Calculated properties

compound & space group & case & method & remark & result & experiment \\
\hline
C2H2O4 & P2_1/c & at 4 GPa & GW (G0W0 from HSE06) & - & calculated smallest direct gap 7.217 eV & - \\
MgSb2O6 & P-31m & - & HSE06+BSE & - & refractive index at 589 nm with excitons 1.903 & MgSb2O6 (bystromite, P42/mnm): refractive index = 1.885 (at 589 nm) \\
CsInBr3 & Imm2 & - & DFT (r2SCAN) & - & lattice constant a 9.328 Å; lattice constant b 14.79 Å; lattice constant c 6.521 Å; density 3.599 g/cm³; mean distance to the nearest neighbour 2.802 Å; mean distance from Cs to its 8 nearest neighbours 3.784 Å & - \\
W3TaSi2C6 & P3m1 & - & DFT (r2SCAN) & - & lowest optical phonon at the zone centre (negative if imaginary) 35.86 cm⁻¹ & - \\
YAg5As & P4/mmm & - & HISS & - & calculated band gap 0.00 eV & - \\
NO2 & P-1 & at 4 GPa & DFT (LDA) & without LO-TO splitting & highest zone-center phonon frequency 1785 cm⁻¹ & NO2 (Im-3) at ambient pressure: highest zone-centre phonon = 1724 cm⁻¹ (Raman) \\
Nb8Sn & Fmmm & - & DFT (PBEsol) & - & bulk modulus 178 GPa & - \\
Mg2H2O3 & P-3m1 & -3% uniaxial strain along [11-20] & rVV10 & - & energy relative to the unstrained cell 4.954 meV/atom; uniaxial stress, positive in tension -5.955 GPa & - \\
PdAuO2 & P2/m & - & DFT (PBEsol) & - & volume 13.5 Å³ per atom & - \\
GeSb4Se7 & P-3m1 & +3% shear deformation between [1-100] and [0001] & DFT (LDA) & - & energy relative to the unstrained cell 2.969 meV/atom; shear stress 1.318 GPa & - \\
Zr2SSe2Te & P3m1 & lattice fixed to that of Ge2SSe2Te & rVV10 & - & density of states within about 0.2 eV of the Fermi level 0.309 states/eV per atom & - \\
ScCdNi4 & F-43m & ε_[001] = +1%, uniaxial & MACE-MPA-0 (machine-learned potential) & - & volume 13.7 Å³ per atom & - \\